HSE06 gives Tl2Hg3Se4 (C222) a theoretical band gap of 1.22 eV. When Tl2Hg3Se4 (C2/c) is measured, the optical gap is 1.57 eV (at an unstated temperature).

HSE06 predicts that B$_{5}$PS$_{2}$Se$_{2}$ (P3m1, #156) has a theoretical band gap of 2.26 eV.

PBE gives ErGeNi (Pnma, #62) (remark: 4f levels left out) a theoretical band gap of 0.00 eV.

DD-RSH-CAM with spin-orbit coupling predicts that Ba$_{3}$Cl$_{2}$Se$_{2}$ (R$\bar{3}$m, #166) has a theoretical band gap of 4.46 eV.

HSE06 with spin-orbit coupling gives cubic CsK$_{2}$Sb a theoretical band gap of 1.63 eV. Experimentally, it has a band gap of 1.0 eV.

HSE06 predicts that Ba$_{2}$O$_{6}$Sr (P$\bar{6}$2m, #189) has a theoretical band gap of 4.48 eV.

r²SCAN gives Cd$_{2}$Mg$_{2}$Pt (Pn$\bar{3}$m, #224) a theoretical band gap of 0.00 eV.

r²SCAN gives Co$_{3}$GaY$_{2}$ (R$\bar{3}$m, #166) (spin-restricted) a theoretical band gap of 0.00 eV.

r²SCAN gives ClCu$_{6}$IrO$_{8}$ (Fm$\bar{3}$m, #225) a theoretical band gap of 0.44 eV.

DD-r²SCANH with spin-orbit coupling gives KAlICl3 (P212121) a theoretical band gap of 7.16 eV.

r²SCAN gives La$_{12}$Ni$_{2}$Sn$_{3}$ (I4/mmm, #139) a theoretical band gap of 0.00 eV.

HSE06 gives Br$_{6}$K$_{3}$Lu (P2$_{1}$/c, #14) a theoretical band gap of 5.88 eV.